Computed values

DFT (PBEsol) run on cubic lanthanum dihydride, [001] axis strained uniaxially by +0.75% finished: average volume per atom = 14.6 Å3/atom [observed: unstrained LaH2 (Fm-3m): volume = 15.17 Å³/atom (diffraction)]